Computed values

compound	symmetry	system	theory	remark	result	lab value
ErPdSb	F-43m	-	r²SCAN+rVV10	-	crystallographic density Dx 9.61 g cm⁻³; energy relative to competing phases -155 meV atom⁻¹	-
orthorhombic TiV₂O₄	Cmmm, #65	temperature: 300	Boltzmann equation in r²SCAN+U	-	average frequency-normalised phonon broadening at 300 K at the r2SCAN+U level 3.4 %; wave-like tunneling fraction of the lattice thermal conductivity at 300 K from the Boltzmann transport equation with r2SCAN+U 2.00 %	-
Na2ReBr6	R-3	-	HSE06 hybrid DFT	without spin-orbit coupling	electron Fermi-surface complexity factor calculated with the HSE06 hybrid functional 1.5; me* (HSE06, lightest direction) 4.20 mₑ; me* (HSE06, heaviest direction) 4.57 mₑ; minimum vertical separation between the two lowest conduction bands near the CBM (HSE06) 0.02 eV; assured HSE06 conduction-band complexity factor 0.8; assured electron DOS mass mde calculated with the HSE06 hybrid functional 3.95 mₑ	-
monoclinic Sr₃In₄Al₂	Cm, #8	-	r2SCAN meta-GGA	-	√⟨v_F²⟩ 5.29 10⁵ m/s; a-axis plasma frequency 2.43 eV; b-axis plasma energy ħω_p 3.05 eV; plasma energy along the c direction 2.02 eV	-
tetragonal Cs₄NbO₄ (100) surface	I4̄, #82	-	r²SCAN+rVV10	perhaps lowered by a distortion	surface energy 0.1 J m⁻²	-
CdI2-type IrTe₂	-	-	r2SCAN meta-GGA	-	lowest principal value of ρe-ph at 300 K from the r2SCAN functional 37.52 μΩ-cm; r2SCAN electrical resistivity anisotropy ratio (max/min) 2.08; ρph(77 K) from Ziman's formula with r2SCAN 9.23 μΩ-cm; temperature coefficient of resistivity (TCR) due to electron-phonon scattering at 300 K, calculated with r2SCAN 0.346 % per K; Drude mean free time of electrons at 300 K from the r2SCAN functional 4.8 fs; Drude plasma frequency calculated with r2SCAN 4.75 eV	plasma energy 4.84 eV (roughly, in the basal plane, at 300 K, by optical reflectance, on a single crystal)
tetragonal ordered Mg₀.₅Zn₀.₅S	P4̄m2, #115	-	B3LYP	-	total magnetic moment per atom 0.0 μB/atom	-
cubic perovskite AgNbO₃	-	-	r2SCAN meta-GGA	-	ε∞ 6.75; min ω_opt(Γ) -192 cm-1; highest Γ-point phonon frequency including LO–TO splitting 799 cm-1	-
monoclinic Bi₃O₅ (100) surface	C2/m, #12	-	r2SCAN meta-GGA	perhaps lowered by a distortion	surface energy 0.4 J m⁻²	-
cubic Sc₃MoN₄	I4̄3m, #217	-	r2SCAN meta-GGA	-	crystallographic density Dx 5.47 g cm⁻³; energy relative to competing phases -35 meV atom⁻¹; E_coh per atom 6.41 eV/atom	-
rhombohedral Pr₆MoO₁₂	R3̄, #148	-	Boltzmann equation in r²SCAN	-	proportion of κL due to wave-like phonon tunnelling at 300 K (Boltzmann equation, r2SCAN) 13.94 %; r2SCAN anisotropy ratio (max/min) of the lattice thermal conductivity κL at 300 K 1.27; lattice thermal conductivity along the least conductive direction at 300 K (r2SCAN) 2.86 W/m·K; mean phonon Γ/ω (r2SCAN, 300 K) 3.1 %; BTE-calculated mean phonon thermal conductivity κph at 300 K using the r²SCAN functional 3.12 W/m·K	-
PtSnSe	P213	carriers: holes	HSE06 with spin-orbit coupling where it matters, at 300 K	-	density of states effective mass of holes calculated with the HSE06 hybrid functional 1.10 mₑ	-